Experiment gives CdSe (P63mc) a volume of 28.05 Å³/atom (diffraction). Within r²SCAN, B1 CdSe is found to have an average volume per atom of 23.0 A^3/atom.

ordered Y2Mg0.5Zn0.5Se4 (F-43m) (under an applied pressure of 0.5 GPa) was studied in MACE-MPA-0+D3(BJ) (machine-learned potential), where its average volume per atom equals 26.9 A^3/atom.

ordered CdGe0.5Si0.5O3 (R3) (under uniaxial strain of +2.4% in the [0001] direction) was studied in r²SCAN, where its average volume per atom equals 11.0 A^3/atom.

In the lab, unstrained LaOF (P4/nmm) shows a volume of 16.32 Å³/atom (diffraction). Within PBE+D3, tetragonal LaOF (P4/nmm) (-3.6% uniaxial strain along [110]) is found to have an average volume per atom of 15.9 A^3/atom.

Within PBE, NaLaSeTe (R3m) is found to have an average volume per atom of 31.9 A^3/atom.

D022 NbAl3 (I4/mmm) was studied in r²SCAN, where its average volume per atom equals 15.7 A^3/atom.

Fe2SeTe (P-6m2) was studied in MACE-MPA-0 (machine-learned potential), where its average volume per atom equals 17.4 A^3/atom.

Within PET-OMat-S (machine-learned potential), GaCdInO4 (R3m) (under an applied pressure of 7.5 GPa) is found to have an average volume per atom of 12.7 A^3/atom.

Within PBE, B4P2AsSb (R3m) is found to have an average volume per atom of 13.9 A^3/atom.

ordered Sn0.25Si0.75O2 (C2) was studied in SevenNet-0 (machine-learned potential), where its average volume per atom equals 16.5 A^3/atom.

NbVO5 (Cm) (under an applied pressure of 12 GPa) was studied in PBE, where its average volume per atom equals 12.5 A^3/atom.

Within optB88-vdW, PdNiAs (P-62m) (under uniaxial strain of +2.4% in the [11-20] direction) is found to have an average volume per atom of 14.5 A^3/atom.

In the lab, AlTaO4 (C2/m) shows a volume of 11.73 Å³/atom (diffraction). Within r²SCAN, AlTaO4 (P-4m2) is found to have an average volume per atom of 9.8 A^3/atom.

Ru2CoPdSi8 (R3m) was studied in MACE-MPA-0 (machine-learned potential), where its average volume per atom equals 14.9 A^3/atom.

Experiment gives Pt2Si (I4/mmm) a volume of 15.49 Å³/atom (diffraction). α-Pt2Si was studied in PET-OMat-S (machine-learned potential), where its average volume per atom equals 15.7 A^3/atom.

Al2AsPO8 (P222) was studied in SevenNet-l3i5+D3(BJ) (machine-learned potential), where its average volume per atom equals 14.7 A^3/atom.

In experiments on unstrained AgCl (Fm-3m), the volume is 21.33 Å³/atom (diffraction). Within MACE-MPA-0 (machine-learned potential), NaCl-type AgCl ((111) biaxial strain, ε = +1.6%) is found to have an average volume per atom of 22.4 A^3/atom.

In the lab, CdS (F-43m) shows a volume of 24.81 Å³/atom (diffraction). Within PET-MAD-S 1.6+D3(BJ) (machine-learned potential), CdS (P6_3mc) is found to have an average volume per atom of 25.0 A^3/atom.

Experiment gives TiRu (Pm-3m) a volume of 14.42 Å³/atom (diffraction). Within revPBE, B2 TiRu (Pm-3m) is found to have an average volume per atom of 14.9 A^3/atom.

Within PBE, ScAlBi2 (R3m) is found to have an average volume per atom of 35.8 A^3/atom.

Ni6CSi2 (P-62m) was studied in PW91, where its average volume per atom equals 10.3 A^3/atom.

Within rev-vdW-DF2, HfSiC2 (R3m) ((0001) biaxial strain, ε = +1%) is found to have an average volume per atom of 13.4 A^3/atom.

Ru2GeSi (P4/mmm) was studied in PBE, where its average volume per atom equals 13.3 A^3/atom.

ordered CdS0.5Se0.5 (Pmn2_1) was studied in LDA, where its average volume per atom equals 25.3 A^3/atom.

Experiment gives YVO4 (I41/amd) a volume of 13.28 Å³/atom (diffraction). YVO4 (I4_1/amd) was studied in PBE+U, where its average volume per atom equals 13.8 A^3/atom.

Within EAM (force field), ordered W0.5Mo0.5 (Imma) (under uniaxial strain of +1.2% in the [010] direction) is found to have an average volume per atom of 16.0 A^3/atom.

MgY2O4 (I4/mmm) was studied in r²SCAN, where its average volume per atom equals 11.9 A^3/atom.

FeB-type TiSi (Pnma) was studied in MACE-MPA-0 (machine-learned potential), where its average volume per atom equals 14.7 A^3/atom.

Within r²SCAN, Pb4FeRuTa2O12 (I4/mmm) is found to have an average volume per atom of 12.9 A^3/atom.

Within PBE+D3(BJ), gamma-InSe (R3m) is found to have an average volume per atom of 29.3 A^3/atom.

AlBN2 (P3m1) was studied in PBE, where its average volume per atom equals 8.4 A^3/atom.

Within MACE-MPA-0+D3(BJ) (machine-learned potential), Ba2TiSnO6 (P4/mmm) ((001) biaxial strain, ε = +3%) is found to have an average volume per atom of 14.1 A^3/atom.